Computed values

DFT (r2SCAN) gives MgGa2SiN4 [I-42m] (at 3 GPa) an atomic volume of 11 Å³ per atom. DFT-LDA predicts that Ti2Mo2CN [Imm2] has an atomic volume of 12 Å³ per atom. HISS gives Rh2Bi2SeS [P21] an atomic volume of 20 Å³ per atom. DFT (r2SCAN) predicts that Hg4Si3GeSe4 [Cm] has an atomic volume of 26 Å³ per atom. BEEF-vdW predicts that Cd5ZnS6 [P3m1] has an atomic volume of 26 Å³ per atom. hybrid DFT (HSE06) gives NaBaScWO6 [F-43m] an atomic volume of 13 Å³ per atom. DFT (PBEsol) gives Na2Cu2SnTe4 [C2/m] an atomic volume of 26 Å³ per atom. DFT (r2SCAN) predicts that Mg2SeS [Pmc21] has an atomic volume of 24 Å³ per atom. SevenNet-0 (machine-learned potential) gives NbMo2Si6 [C222] an atomic volume of 14 Å³ per atom. HSE12s predicts that RhCu2 [Fd-3m] has an atomic volume of 13 Å³ per atom. DFT (PBEsol) gives rock-salt GaP [Fm-3m] an atomic volume of 16 Å³ per atom. In experiments on GaP (F-43m), the volume is 20.24 Å³/atom (diffraction). DFT-LDA gives PdSnSb2 [Cmmm] an atomic volume of 24 Å³ per atom. hybrid DFT (HSE06) predicts that Ra2SrHf2O7 [I4/mmm] has an atomic volume of 16 Å³ per atom. mBEEF gives calcium nitride [P-3m1] an atomic volume of 18 Å³ per atom. hybrid DFT (HSE06) predicts that Ga2At3 [I41/amd] ((110) plane strained biaxially by -1.5%) has an atomic volume of 37 Å³ per atom. hybrid DFT (HSE06) predicts that YScGe2O7 [C2] ((001) plane strained biaxially by -2.4%) has an atomic volume of 13 Å³ per atom.